Computed values

monoclinic ordered WSe1.25S0.75 (Cm, no. 8) (-3.6% biaxial strain in the (100) plane) was studied in PBE+D3(BJ), where its volume equals 18 Å³/atom.

A freestanding sheet of SnTiSe4 (+0.75% biaxial strain in its plane) was studied in PW91, where its theoretical band gap equals 0.0 eV.

Within GW (G₀W₀@PBEsol), cubic AlLaO3 (+3.38% shear strain between [001] and [110]) is found to have a theoretical smallest direct gap of 4.875 eV. In the lab, unstrained AlLaO3 (perovskite, R-3c) shows a band gap of 5.6 eV.

Within PBE+D3(BJ), HgSiSb2 (R3m) is found to have a density of 6.551 g/cm³, a mean distance to the nearest neighbour of 2.808 Å, a lattice constant a of 3.616 Å, a lattice constant c of 31.71 Å and a mean distance from the Hg site to its 3 nearest neighbours of 3.591 Å.

zinc-blende ScN (F-43m, no. 216) was studied in GGA-PBEsol, where its density equals 3.454 g/cm³, its mean distance to the nearest neighbour equals 2.096 Å, its lattice constant a equals 4.840 Å and its mean distance from the Sc site to its 4 nearest neighbours equals 2.096 Å. Experiment gives ScN (NaCl type, Fm-3m) a density of 4.34 g/cm³ (298 K).

Within PBE+U, orthorhombic Co3Ba2O5 (Immm, no. 71) is found to have a net magnetic moment of 0.0 μB/atom.

rhombohedral FeCr6Mo6 (R-3m, no. 166) was studied in GGA-PBE, where its lattice constant a equals 4.783 Å and its lattice constant c equals 26.58 Å.

Within r²SCAN, C40 VSi2 (P6422) is found to have a density of states within about 0.2 eV of the Fermi level of 0.546 states/eV per atom.

rhombohedral BAlSb2 (R3m, no. 160) was studied in GGA-PBEsol (remark: without LO-TO splitting), where its highest zone-center phonon frequency equals 549 cm-1.

CaHoV2O6 (Pc) was studied in PBE+U, where its formation energy equals -3.1 eV/atom.

rhombohedral ordered Ge0.7Si0.3 (R3m, no. 160) (-2% uniaxial strain along [11-20]) was studied in Tersoff (force field), where its volume equals 22 Å³/atom.

Within GGA-PBE, orthorhombic ordered InP0.25Sb0.75 (Pmm2, no. 25) is found to have a shear modulus (Hill average) of 21.15 GPa, a Young's modulus (Hill average) of 54.10 GPa, a Poisson's ratio (Hill average) of 0.279, a Vickers hardness (empirical estimate) of 3.194 GPa, a longitudinal speed of sound in a polycrystal of 3.622 km/s and a transverse speed of sound in a polycrystal of 2.005 km/s.

Within revPBE, rhombohedral LuRbAsI (R3m, no. 160) (at 4 GPa) is found to have a mean electron effective mass of 0.74 m_e.

tetragonal Zn2Co3Fe3C2 (P4mm, no. 99) (-2% biaxial strain in the (001) plane) was studied in GGA-PBEsol, where its density of states within about 0.2 eV of the Fermi level equals 0.708 states/eV per atom, its spin polarisation near the Fermi level equals -67.08 %, its largest spin moment on one atom equals 1.445 μB, its energy relative to the unstrained cell equals 14.54 meV/atom and its mean in-plane stress, positive in tension equals -12.12 GPa.

Within GGA-PBEsol, ScInSi2O7 (C2) (-2% biaxial strain in the (001) plane) is found to have a volume of 12 Å³/atom.

Within B3LYP, monoclinic SnSSe (P2/m, no. 10) (+3% uniaxial strain along [001], other dimensions held) is found to have a theoretical smallest direct gap of 1.963 eV.

Within r²SCAN, monoclinic Ni3Pd3Rb4S8 (C2, no. 5) (+2% biaxial strain in the (001) plane, other dimensions held) is found to have a mean electron effective mass of 1.06 m_e.

Within SevenNet-l3i5+D3(BJ) (machine-learned potential), orthorhombic Al2Ga2P3As (Amm2, no. 38) is found to have a volume of 21 Å³/atom.

tetragonal ordered Sr0.5Ca0.5Br2 (P4/nmm, no. 129) was studied in r2SCAN+D3(BJ), where its volume equals 33 Å³/atom.

Within GGA-PBEsol, Zn3Se2 (P4mm) is found to have a volume of 27 Å³/atom.

Within MACE-MPA-0 (machine-learned potential), orthorhombic AsNbO4 (Pna2_1, no. 33) (+0.8% uniaxial strain along [001]) is found to have an energy relative to the unstrained cell of 0.352 meV/atom and a uniaxial stress, positive in tension of 0.979 GPa.

monoclinic ordered GeS0.5Te0.5 (Cm, no. 8) (+1% biaxial strain in the (001) plane) was studied in GGA-PBE, where its hole mass (harmonic mean over directions) equals 0.310 m_e, its energy relative to the unstrained cell equals 0.872 meV/atom and its mean in-plane stress, positive in tension equals 0.525 GPa.

hexagonal AlGaIn2O6 (P-6m2, no. 187) (+3% uniaxial strain along [11-20], other dimensions held) was studied in r2SCAN+rVV10, where its theoretical band gap equals 2.4 eV.

monoclinic Ag2TaTi (P2/m, no. 10) was studied in GGA-PBE, where its density equals 10.52 g/cm³, its mean distance to the nearest neighbour equals 2.847 Å, its lattice constant a equals 4.931 Å, its lattice constant b equals 2.848 Å, its lattice constant c equals 5.258 Å and its β of the conventional cell equals 108.1 °.

Within GGA-PBE, LaY2 (P-6m2) (+1.2% uniaxial strain along [11-20]) is found to have a theoretical band gap of 0.0 eV.

Within GGA-PBEsol, B2 RhMg is found to have a density of states within about 0.2 eV of the Fermi level of 0.624 states/eV per atom, a mean Fermi velocity of 5.986 10⁵ m/s, a shear modulus (Hill average) of 63.00 GPa, a Young's modulus (Hill average) of 162.7 GPa, an elastic constant C11 of 186.3 GPa and an elastic constant C12 of 101.5 GPa.

rhombohedral SnTiMg2O6 (R3, no. 146) was studied in mBJ, where its hole mass (harmonic mean over directions) equals 2.078 m_e.

Within HSE, InBN2 (P-6m2) is found to have a theoretical band gap of 0.5 eV.

rock-salt KCl was studied in GGA-PBEsol, where its volume equals 30 Å³/atom. Experiment gives KCl (Fm-3m) a volume of 31.08 Å³/atom (298 K, diffraction).

GeSi3O8 (C2/m) (+2.25% biaxial strain in the (010) plane, other dimensions held) was studied in HSE, where its theoretical smallest direct gap equals 5.124 eV.

Mg6CdFeO8 (P4/mmm) was studied in GGA-PBE, where its lattice constant a equals 4.380 Å, its lattice constant c equals 8.656 Å, its density equals 4.420 g/cm³, its mean distance to the nearest neighbour equals 2.121 Å, its shortest distance from Cd to its first shell of neighbours equals 2.190 Å and its longest distance from Cd to its first shell of neighbours equals 2.299 Å.

Within GW (G₀W₀@PBEsol), trigonal PbSiC2 (P3m1, no. 156) (on the lattice of SnSiC2) is found to have a theoretical smallest direct gap of 1.905 eV.